Experimentally, GaSb (P63mc) has a band gap of 0.84 eV (nanostructure, monochromated valence EELS onset). Within HSE06 hybrid DFT, 2H-GaSb is found to have a theoretical band gap Eg of 0.74 eV.

monoclinic B2Rb2Se7 (C2/c) was studied in GW (G0W0 from r2SCAN), where its theoretical band gap Eg equals 3.55 eV.

Within HSE06 hybrid DFT, monoclinic AgLaSe2 (P2_1/c) is found to have a theoretical band gap Eg of 1.81 eV.

Within r2SCAN+rVV10, orthorhombic Na3PaTe4 (Cmmm) is found to have a theoretical band gap Eg of 0.89 eV.

monoclinic ClH2LaSe2 (P2_1/m) was studied in HSE06 hybrid DFT, where its theoretical band gap Eg equals 3.06 eV.

Within DD-RSH-CAM with spin-orbit coupling, triclinic Cs2O7Zr3 (P-1) is found to have a theoretical band gap Eg of 7.31 eV.

monoclinic HK2NbO4 (Pm) was studied in DD-r2SCANH with spin-orbit coupling, where its theoretical band gap Eg equals 4.57 eV.

Within HSE06 hybrid DFT, monoclinic AsGa3S3 (Pc) is found to have a theoretical band gap Eg of 2.62 eV.

triclinic GeLi2O5Ti (P1) was studied in r2SCAN+rVV10, where its theoretical band gap Eg equals 4.08 eV.

tetragonal Cl2PbTe2Tl (P4mm) was studied in optB86b-vdW, where its theoretical band gap Eg equals 0.00 eV.

rhombohedral AsKTe2 (R-3m) was studied in HSE06 hybrid DFT, where its theoretical band gap Eg equals 1.27 eV.

tetragonal AsO5V (P4/n) was studied in GW (G0W0 from r2SCAN), where its theoretical band gap Eg equals 4.10 eV.